Calculated properties

| Compound | Space group | System | Theory | Remark | Result | experiment |
|---|---|---|---|---|---|---|
| tetragonal AlAuTe2 | I-42d, No. 122 | temperature: 600, bands: hse06, carriers: electrons, doping: 19 | strained cells' levels (r2SCAN, without spin-orbit coupling) | - | conduction-band deformation potential 6.9 eV | - |
| inverse spinel nickel aluminum oxide | Imma, No. 74 | temperature: 300 | Boltzmann equation in r2SCAN+U+rVV10 | without scattering by spins | r2SCAN+U+rVV10 mean lattice thermal conductivity κ_l at 300 K 40.4 W m⁻¹ K⁻¹; lattice thermal conductivity along the least conductive direction at 300 K (BTE, r2SCAN+U) 39.45 W m⁻¹ K⁻¹; κ_L,max/κ_L,min at 300 K from the r²SCAN+U phonon BTE 1.04 | - |
| Na4MoO5 | P21/c | temperature: 300 | r²SCAN | - | lattice thermal conductivity along [001] at 300 K obtained by solving the BTE with r2SCAN force constants 2.36 W m⁻¹ K⁻¹ | - |
| rhombohedral Li3O2F | R-3c, No. 167 | - | HSE06 | - | computed minimum direct energy gap 5.83 eV | - |
| monoclinic K2SbAsS4 | Pc, No. 7 | - | r²SCAN | - | D_calc 2.85 g/cm3; formation energy ΔE_cp relative to the most competing phases 22 meV/atom; cohesive energy per atom 3.17 eV/atom | - |
| orthorhombic Fe2BiGdO6 | Pmc2_1, No. 26 | - | r²SCAN | - | V/N 11.7 Å³ per atom | - |
| MgCdSb4 | F222 | temperature: 600, bands: hse06, carriers: electrons, doping: 19 | r2SCAN's bands fitted to HSE06's (with spin-orbit coupling) | - | input bandgap (HSE06+SOC) 0.93 eV | - |
| ScAlO3 | R-3 | - | HSE06 | - | computed minimum direct energy gap 6.49 eV; D_calc 3.99 g/cm3; formation energy ΔE_cp relative to the most competing phases 71 meV/atom | ScAlO3 (perovskite, Pnma): density 4.28 g/cm³ |
| orthorhombic Na2Si2S5 | Pbcn, No. 60 | - | HSE06 | - | computed VBM–CBM gap 4.27 eV | - |
| trigonal Bi2PTe3IBr2 | P31m, No. 157 | - | rev-vdW-DF2 | - | E_form -0.32 eV/atom | - |
| monoclinic VNi2Cu3O6 | C2/m, No. 12 | - | r²SCAN | - | largest local moment 1.54 Bohr magnetons; volume magnetization μ_0M 0.36 T; Fermi-level spin polarization magnitude 100 %; energy advantage of parallel spin alignment over the best alternative arrangement 4 meV per magnetic atom | - |
| tetragonal CuNaTe | P4/nmm, No. 129 | - | HSE06 | - | V/N 23.0 Å³ per atom | volume 22.73 Å³/atom (diffraction) |